Calculated properties

| formula | space group | case | theory | remark | result | expt. |
|---|---|---|---|---|---|---|
| NiGe | - | (001)-oriented film, approximately 12 Å thick, with Al on the outermost Ge sites | DFT (r2SCAN) | - | WF 3.96 eV | - |
| As₂Se₃ | - | iodine at the selenium position (ISe) (site 1 of 3) in a sheet, 5.56% I doping | DFT-PBEsol | - | vertical height h between the lowest and highest atoms 5.603 Å; mean shortest interatomic distance from the doping site 2.780 Å; ΔA_atom/A_atom 4.564 % | - |
| PtK₂S₂ | Immm | (010) surface, 6.9 Å thick layer | HSE06@PBE | - | theoretical lowest direct bandgap 2.664 eV | - |
| ordered CrTa₀.₅Nb₀.₅O₄ | Imm2 | - | MACE-MPA-0 (machine-learned potential) | - | bulk modulus B_0 208 GPa | CrTa0.5Nb0.5O4 (alloy, P42/mnm): bulk modulus = 175 GPa (impulse excitation) |
| TiMnSb₂ | P3̄m1 | (112̄0) surface, 8.0 Å thick layer | DFT (LDA) | doubtful: it includes the strain energy of another functional's geometry | surface energy 1.33 J/m² | - |
| Cs2LiInCl4 | P4mm | S substituting for Cl (next to 1 Li), 1 in 16 | PBE+D3 | - | cell spin magnetic moment 1 Bohr magnetons; maximum atom-resolved spin moment 0.774 Bohr magnetons | - |
| CsCNO | Pnma | (100) surface, 11.7 Å thick layer | HSE06@PBE | - | theoretical bandgap energy 5.67 eV | - |
| ZrTiO4 | C2/m | - | SevenNet-l3i5 (machine-learned potential) | - | cell volume per atom 13.6 Å³ per atom | - |
| Ni2Ge | P63/mmc | In substituting for Ge, 1 in 12 | DFT-PBEsol | - | ΔE_sub 0.84 eV | - |
| L12 AuAg3 | Pm-3m | (111) surface, 4.8 Å film | DFT-PBE | - | mean nearest-neighbor separation 2.931 Å; slab thickness between the outermost nuclei 2.482 Å; minimum interatomic distance 2.930 Å | - |
| CsCl-type KI | - | (110) surface, 9.2 Å thick layer | r²SCAN+D4 | doubtful: it includes the strain energy of another functional's geometry | surface energy 0.19 J/m² | KI (Fm-3m): surface energy = 0.139 J/m² ((001) face, extrapolated to 0 K, cleavage or contact angle) |
| Ba2CaB2O6 | C2/m | (100) surface, 8.4 Å film | SevenNet-l3i5 (machine-learned potential) | - | surface energy 0.73 J/m² | - |
| PtZrGe₂ | Pmn2₁ | - | DFT-PBEsol | - | E_f -0.63 eV per atom | - |
| Mg2CdHg2S5 | I-4m2 | (100) surface, 8.2 Å film | DFT (LDA) | - | mean nearest-neighbor separation 2.423 Å; minimum interatomic distance 2.357 Å | - |
| Cu5PdP2As2 | Fmm2 | - | PET-OMAD-S (machine-learned potential) | - | bulk modulus B_0 96 GPa | - |
| tetragonal PbO | - | atomically thin sheet, layer number N = 1 | HSE06@PBE | - | E_vac − E_VBM 5.44 eV | - |
| ordered AlSe₀.₅S₀.₅ | - | neutral aluminum-on-selenium antisite defect (AlSe) in a sheet, 36-atom supercell, referenced to the pure elements | revPBE+D3(BJ) | doubtful: it includes the strain energy of another functional's geometry | defect formation energy 4.20 eV | - |
| Cs₃OI | P6₃/mmc | - | PBE+D3 | - | effective mass of electrons 0.34 m0 | - |
| ordered WGe₀.₅Si₀.₅ | P6̄m2 | - | DFT (r2SCAN) | - | average DOS within approximately ±0.2 eV of the Fermi level 0.302 states/eV per atom; average band velocity magnitude at E_F 4.799 10⁵ m/s | - |
| S | Pm3̄m | - | DFT-PBEsol | - | cell volume per atom 16.3 Å³ per atom | S (Fddd): volume = 26.15 Å³/atom (293 K, diffraction) |
| ZnCd₂Cl₆ | C2/m | atomically thin sheet, layer number N = 1 | DFT (LDA) | - | E_vac − E_VBM 8.12 eV | - |
| Ge₂NPO | Cc | (010) surface, 6.2 Å thick layer | AM05 | - | theoretical lowest direct bandgap 1.341 eV | - |
| ordered GaAs₀.₅P₀.₅ | Cm | (010) surface, 11.7 Å thick layer | PBE+D3(BJ) | - | E_vac − E_VBM 5.19 eV | - |
| quartz-type GeO₂ | - | (0001) surface, 5.6 Å thick layer | DFT (r2SCAN) | - | E_vac − E_VBM 8.26 eV | - |